rhombohedral Ca3Mg2As2S2 (R-3m) / DFT-r2SCAN / volume: 23.3 Å³/atom
orthorhombic AuGaS2 (Ibam) / r²SCAN+rVV10 / volume: 21.5 Å³/atom
monoclinic Pt3P7 (P21/c) / r²SCAN+rVV10 / volume: 15.6 Å³/atom
tetragonal Pb5O4 (P4/n) / r²SCAN+rVV10 / volume: 21.3 Å³/atom
triclinic B3NO6 (P1) / DFT-r2SCAN / volume: 12.4 Å³/atom
triclinic Ga2Sn2O3 (P-1) / r²SCAN+rVV10 / volume: 15.3 Å³/atom
Al4SiC4 (P63mc) / DFT-r2SCAN / volume: 11.2 Å³/atom; vs observed: volume = 11.20 Å³/atom (298 K, diffraction)
monoclinic NbNi3Se5 (C2/m) / r²SCAN+rVV10 / volume: 17.5 Å³/atom